Simulation summary

Task: estimate the r2SCANh result for AgGa(SO4)2 (C2/m).
Answer: calculated bandgap 4.63 eV

Q: What does r²SCAN give for Sm2RhGe3 (P6/mmm)?
A: The crystal density is 8.15 g/cm³, the decomposition energy (negative if stable) is 8 meV/atom and the total density of states (TDOS) at EF is 0.42 per eV per atom.

Task: estimate the r²SCAN result for Fe2Co5Ni5 (C2/m, monoclinic) (remark: 59% if the elements aren't told apart).
Answer: relative area of the most exposed facet family in the Wulff construction 30 %

Task: estimate the r2SCAN+rVV10 result for scheelite ScVO4.
Answer: bulk modulus 180 GPa
In experiments on ScVO4 (zircon, I41/amd), the bulk modulus is 178 GPa (300 K, high-pressure powder XRD).

Task: estimate the RPBE result for the ScZr4N5 (0 0 1) surface (I4/m, tetragonal) (remark: on (001), O next to Zr, H to N).
Answer: RPBE energy of H2O fragments coadsorbed on neighboring sites -0.50 eV

Q: What does HSE give for Ag2ZnSiO4 (I-4, tetragonal) (remark: or more)?
A: The smallest HSE06-calculated vertical energy difference between the electron band and the next band near the CB edge is 3 eV.

Task: estimate the r²SCAN result for the ErMnGe (2 0 1) surface (Pnma, orthorhombic).
Answer: γ_surf 1.47 J m-2

Task: estimate the r2SCAN+U result for Rb2VO3 (Cmce, orthorhombic).
Answer: maximum atomic magnetic moment μ_max 0.65 μ_B, saturation magnetic polarisation Js 0.00 T and energy of the lowest non-ferromagnetic order relative to the ferromagnetic state -49 meV per magnetic atom

Task: estimate the DFT-LDA result for Sc2CoCuSn2 (Pmc21, orthorhombic).
Answer: modulus of elasticity in shear 43 GPa and modulus of elasticity in tension 115 GPa

Task: estimate the HSE result for CaAl2P2 (P63/mmc, hexagonal).
Answer: formation energy from the elements -0.86 eV atom⁻¹

Q: What does the study of a defect (r2SCAN, along one configuration coordinate) give for a Cr-for-Ag substitution (CrAg) in Ag2CdSiS4 (I-42m, tetragonal)?
A: The FWHM of the defect emission band at room temperature is 0.28 eV and the Huang-Rhys factor of the defect is 6.0.

Q: What does r²SCAN give for the (10-14) surface of HfZrC2 (R-3m) (remark: on (10−14), O next to Hf, H to C)?
A: The r2SCAN dissociative adsorption energy of H2O (adjacent fragments) is -1.16 eV.